Simulation summary

Formula  Space group  Case  measured  Method  Remark  Result
Cu3InO2  No. 166  neutral Vac_O, 24-site supercell, all Δμ = 0 relative to the elemental phases  -  PBE+rVV10L  doubtful: it includes the strain energy of another functional's geometry  formation energy E_f 1.95 eV
ordered In0.5Al0.5Se0.5Te0.5  No. 156  2D sheet, 2-layer stack  -  PBE0@PBE  doubtful  electron affinity χ 3.56 eV
C3NbTa2  No. 139  (001) facet, film 13.3 angstroms in thickness  -  PBEsol  -  surface energy γ 1.66 J m-2
ordered GaAs0.8Sb0.2  No. 8  neutral Sb_As (site 2 of 4), 30-site supercell, all Δμ = 0 relative to the elemental phases  -  PBEsol  -  formation energy E_f 0.45 eV
OsSe2  No. 205  -  formation enthalpy -136 kJ/mol, or -0.4698 eV/atom (powder, 298 K, torsion effusion decomposition pressures)  r2SCAN  doubtful: it includes the strain energy of another functional's geometry  enthalpy of formation -0.27 eV per atom
GeSSe  -  2D sheet  -  HSE06  -  calculated largest gap near E_F 0.777 eV; calculated energy separation between the highest filled and lowest empty states 0.777 eV
ordered W0.5Mo0.5Ge0.5Si1.5  No. 38  -  -  SevenNet-l3i5 (machine-learned potential)  -  lowest Γ-point phonon frequency excluding acoustic modes (imaginary reported as negative) 76.61 1/cm
NbV2Si6  C222  -  -  PET-OMAD-S (machine-learned potential)  without LO-TO splitting  top zone-centre optical mode 424 1/cm
CrB-type SiZr  -  (001) facet, film 9.4 angstroms in thickness  -  PBE  -  DOS near E_F (about ±0.2 eV) 0.327 states/eV per atom
ordered MoSe0.75S0.25Te  -  2D sheet  -  GLLB-SC  doubtful  m_h* (harmonic average over directions) 0.848 mₑ
GaTe  -  2D sheet  -  HSE06@PBE  -  ionisation energy 5.64 eV
alpha-cristobalite O2Si  -  -  volume 14.27 Å³/atom (diffraction)  PBE+D3(BJ)  -  mean atomic volume 13.5 Å³ per atom
Cu2O3Sr  No. 65  neutral Li_i, periodic cell with 36 atoms  -  r2SCAN  -  DOS near E_F (about ±0.4 eV) 0.303 states/eV per atom
Au5Mn2  No. 12  (100) facet, film 13.5 angstroms in thickness  -  LDA  doubtful: it includes the strain energy of another functional's geometry  surface energy γ 1.98 J m-2
Au  Im-3m  -  -  AM05  -  DOS near E_F (about ±0.2 eV) 0.296 states/eV per atom; ⟨v_F⟩ 13.60 10⁵ m/s
NbS4Sn  No. 10  2D sheet, 1 ML  -  LDA  -  electron work function 5.93 eV